First-principles data

Calculations on WNb₁₁ (space group Immm) (at 5 GPa) with GFN1-xTB (tight binding) yield a volume of 18.0 Å³/atom. Calculations on HgMgSe₂ (space group C2/c) with PBEsol yield a volume of 24.2 Å³/atom. In the lab, InBr (Cmcm) shows a volume of 32.67 Å³/atom (diffraction). With PBEsol, we obtain for InBr (space group Cmcm) a volume of 30.0 Å³/atom. Calculations on MoHf₃C₄ (space group I4/mmm) with r2SCAN yield a volume of 11.9 Å³/atom. Calculations on Sn3PtS7Te (space group R3m) (+1% uniaxial strain along [0001]) with HSE06 yield a volume of 24.3 Å³/atom. With MEAM (force field), we obtain for PdCo (space group R-3m) (at 3 GPa) a volume of 13.0 Å³/atom. Calculations on AuInS2 (space group P42/m) with HSE06 yield a volume of 34.0 Å³/atom. With r2SCAN, we obtain for Zn₄SSe₃ (space group Pmc2₁) a volume of 21.9 Å³/atom. With PET-MAD-S 1.6 (machine-learned potential), we obtain for HgPd₇ (space group Fm-3m) a volume of 15.5 Å³/atom. With MACE-MPA-0 (machine-learned potential), we obtain for AlCo₂Ti (space group P4/mmm) a volume of 12.5 Å³/atom. With mBEEF, we obtain for Sn₇S₆Se (space group R-3) (+2.25% biaxial strain in the (11-20) plane) a volume of 26.1 Å³/atom. Calculations on Ag₂Au₅Mg (space group I4/mmm) with PET-OMAD-S (machine-learned potential) yield a volume of 16.8 Å³/atom.